{"compound": "In1 N4 Sc3", "space_group": "#139", "system": "V_Sc^0 center (site 1 of 2), 32-atom cell", "method": "DFT-r2SCAN", "remark": "doubtful: the moment doesn't fit the electron count, so bands are partly filled on this k-mesh", "computed largest gap near E_F [eV]": 1.008, "computed occupied-unoccupied gap [eV]": 0.000}
{"compound": "C1 Si1", "space_group": "#44", "system": "N_C center, under +2.25% of biaxial strain in the (110) plane, 12.5% N", "method": "RPBE", "computed largest gap near E_F [eV]": 0.616, "computed occupied-unoccupied gap [eV]": 0.000, "measured": "undoped C1 Si1 (6H, P63mc): band gap = 2.86 eV (298 K, indirect)"}
{"compound": "Cd1 Mg2 O3", "space_group": "#164", "system": "N_O center (next to 3 Cd and 3 Mg), 1 in 12", "method": "DFT-HSE06", "remark": "doubtful", "computed largest gap near E_F [eV]": 1.710, "total spin moment m_s of the cell [Bohr magnetons]": 1, "maximum local spin moment [Bohr magnetons]": 0.663}
{"compound": "HfGeO4", "space_group": "I41/a", "system": "neutral Ge vacancy, 24-atom cell", "method": "HSE06@PBE", "computed largest gap near E_F [eV]": 3.421, "computed occupied-unoccupied gap [eV]": 2.041, "total spin moment m_s of the cell [Bohr magnetons]": 4, "maximum local spin moment [Bohr magnetons]": 0.430}
{"compound": "S1 Se1 W1", "space_group": "#164", "system": "Cu_i^0 center, under +1.5% of biaxial strain in the (0001) plane (on the ordered crystal's own axes), 24-atom cell", "method": "DFT (LDA)", "computed largest gap near E_F [eV]": 0.343, "computed occupied-unoccupied gap [eV]": 0.000, "measured": "S1 Se1 W1 (P3m1): optical gap = 1.89 eV (film, 1 layer, 4 K, reflectance contrast and photoluminescence)"}
{"compound": "beta-Si3N4", "system": "V_Si^0 center, 28-atom cell", "method": "r2SCAN+D3(BJ)", "computed largest gap near E_F [eV]": 3.410, "computed occupied-unoccupied gap [eV]": 0.000, "measured": "undoped Si3N4 (amorphous): band gap = 5.0 eV (stoichiometric)"}
{"compound": "Ge3 N8 Si1 Sn2", "space_group": "#8", "system": "Ga_Ge center (6-fold site), 1 in 6", "method": "PBE0", "remark": "doubtful: the moment doesn't fit the electron count, so bands are partly filled on this k-mesh", "computed largest gap near E_F [eV]": 1.698, "computed occupied-unoccupied gap [eV]": 0.000, "total spin moment m_s of the cell [Bohr magnetons]": 0.750, "maximum local spin moment [Bohr magnetons]": 0.191}
{"compound": "C2 Si1 Sn1", "space_group": "#160", "system": "Al_Si center, 1 in 7", "method": "DFT-PBEsol", "computed largest gap near E_F [eV]": 1.028, "computed occupied-unoccupied gap [eV]": 0.000}
{"compound": "Al1 In3 N4", "space_group": "#6", "system": "Ga_Al center, 1 in 4", "method": "DFT-r2SCAN", "computed largest gap near E_F [eV]": 0.656, "computed occupied-unoccupied gap [eV]": 0.656}
{"compound": "wurtzite GaP", "system": "Hg_Ga center, 1 in 18", "method": "DFT-PBEsol", "computed largest gap near E_F [eV]": 1.168, "computed occupied-unoccupied gap [eV]": 0.000, "measured": "GaP (wurtzite, P63mc): band gap = 2.13 eV (nanostructure, 4 K)"}
{"compound": "Al2 As5 In3", "space_group": "#8", "method": "PBE0@PBE", "computed largest gap near E_F [eV]": 1.699, "computed occupied-unoccupied gap [eV]": 1.699}
{"compound": "GaAl3P3As", "space_group": "Pmm2", "method": "HSE06@PBE", "computed largest gap near E_F [eV]": 2.103, "computed occupied-unoccupied gap [eV]": 2.103}
{"compound": "Br1 Li1 O4", "system": "S_Br center in a sheet, 1 in 4", "method": "DFT-HSE06", "computed largest gap near E_F [eV]": 3.806, "computed occupied-unoccupied gap [eV]": 1.426, "total spin moment m_s of the cell [Bohr magnetons]": 1, "maximum local spin moment [Bohr magnetons]": 0.229}
{"compound": "O2 Si1", "space_group": "#140", "system": "V_O^0 center, 24-atom cell", "method": "rev-vdW-DF2", "computed largest gap near E_F [eV]": 3.776, "computed occupied-unoccupied gap [eV]": 3.776, "measured": "undoped O2 Si1 (phase not stated): band gap = 9.0 eV (indirect)"}
{"compound": "InAlAs2", "space_group": "P1", "system": "neutral As vacancy (site 1 of 6), 24-atom cell", "method": "DFT-HSE06", "computed largest gap near E_F [eV]": 0.623, "computed occupied-unoccupied gap [eV]": 0.000}
{"compound": "Ge2 N4 Si1", "space_group": "#6", "method": "HSE06@PBE", "computed largest gap near E_F [eV]": 4.431, "computed occupied-unoccupied gap [eV]": 4.431}